Computed values

With hybrid DFT (HSE06), we obtain for trigonal Al1 Co2 Si2 (space group P-3m1) ((10-10) biaxial strain, ε = +1.5%) an atomic volume of 12.1 Å³ per atom. Calculations on tetragonal Ba1 Ga4 (space group I4/mmm) with DFT (PBEsol) yield an atomic volume of 21.7 Å³ per atom. Experiment gives it a volume of 22.48 Å³/atom (diffraction). With PET-MAD-S 1.6+D3(BJ) (machine-learned potential), we obtain for trigonal Bi1 Cl6 In1 (space group P312) an atomic volume of 28.9 Å³ per atom. Calculations on antiperovskite La3AlC with SCAN+rVV10 yield an atomic volume of 28.0 Å³ per atom. With PBEsol+D3(BJ), we obtain for rhombohedral Ga2 I6 Sn1 (space group R3) an atomic volume of 35.2 Å³ per atom. With AM05, we obtain for SrAuZn2Ge (space group I4mm) an atomic volume of 20.1 Å³ per atom. With hybrid DFT (HSE06), we obtain for rhombohedral Ca1 Cl6 Na2 Sn1 (space group R3) an atomic volume of 27.6 Å³ per atom. With GAM, we obtain for orthorhombic Al2 Ga1 N4 Sc1 (space group Pmm2) an atomic volume of 12.0 Å³ per atom. With DFT (PBEsol), we obtain for monoclinic C3 Ge4 Sn5 (space group Cm) an atomic volume of 20.2 Å³ per atom. With PET-MAD-S 1.6+D3(BJ) (machine-learned potential), we obtain for IrTeCl (space group P3m1) an atomic volume of 23.4 Å³ per atom. With hybrid DFT (HSE06), we obtain for orthorhombic Al1 Ni2 (space group Cmc2_1) an atomic volume of 11.7 Å³ per atom. Calculations on tetragonal Ag1 In1 Sb1 (space group P4/nmm) with OFR2 yield an atomic volume of 24.7 Å³ per atom. Calculations on tetragonal Sb1 Ti1 Zr1 (space group P4/nmm) with PET-MAD-S 1.6 (machine-learned potential) yield an atomic volume of 20.7 Å³ per atom. With vdW-DF2, we obtain for monoclinic As2 Hg3 I2 (space group C2/m) an atomic volume of 37.7 Å³ per atom. With DFT (r2SCAN), we obtain for orthorhombic Cu4 Hg3 La2 Zn1 (space group C222) an atomic volume of 20.3 Å³ per atom. With HSEsol, we obtain for orthorhombic Ni1 Si2 Y2 Zn1 (space group Pmm2) an atomic volume of 18.5 Å³ per atom. Calculations on PbPtO4 (space group Cmmm) with optB86b-vdW yield an atomic volume of 12.9 Å³ per atom. Calculations on SrCaBr4 (space group P2/m) with MACE-MPA-0+D3(BJ) (machine-learned potential) yield an atomic volume of 34.6 Å³ per atom. With PBEsol+D3(BJ), we obtain for orthorhombic In2 N1 Sb1 (space group Pmc2_1) an atomic volume of 22.8 Å³ per atom. Calculations on FeGaPb (space group F-43m) with HSEsol (remark: not the ground state) yield an atomic volume of 20.1 Å³ per atom. Calculations on trigonal Si5 Sn1 (space group P3m1) with DFT (LDA) yield an atomic volume of 21.7 Å³ per atom. With hybrid DFT (HSE06), we obtain for trigonal Cd1 Hg5 Te6 (space group P3m1) (+0.8% [0001] uniaxial strain) an atomic volume of 35.4 Å³ per atom. With DFT (PBEsol), we obtain for orthorhombic Ca2 Sn1 Te3 (space group Immm) an atomic volume of 31.5 Å³ per atom. With HSE06+D3(BJ), we obtain for rhombohedral S3 Sn1 Zn1 (space group R-3) an atomic volume of 20.3 Å³ per atom. Calculations on monoclinic As1 Mg2 Sb3 (space group C2) with DFT (PBEsol) yield an atomic volume of 28.3 Å³ per atom. Calculations on Cu2GaBO4 (space group I-4) with SevenNet-0 (machine-learned potential) yield an atomic volume of 10.1 Å³ per atom. Calculations on hexagonal Li1 N1 O1 Zr1 (space group P-6m2) with SCAN yield an atomic volume of 12.1 Å³ per atom. Calculations on rhombohedral Li1 S1 Se1 Y1 (space group R3m) with DFT (PBEsol) yield an atomic volume of 20.9 Å³ per atom. With MACE-MPA-0+D3(BJ) (machine-learned potential), we obtain for cubic Ba1 La2 O4 (space group Fd-3m) an atomic volume of 20.6 Å³ per atom. With vdW-DF-C09, we obtain for Ru6GeSi2 (space group P-6) an atomic volume of 13.8 Å³ per atom. Calculations on orthorhombic OsB2 (space group Pmmn) (at 3 GPa) with PET-OMat-S (machine-learned potential) yield an atomic volume of 9.2 Å³ per atom. In experiments on OsB2 (Pmmn) at ambient pressure, the volume is 9.18 Å³/atom (diffraction). Calculations on KBaHgAs (space group F-43m) with PET-OMAD-S (machine-learned potential) yield an atomic volume of 30.8 Å³ per atom.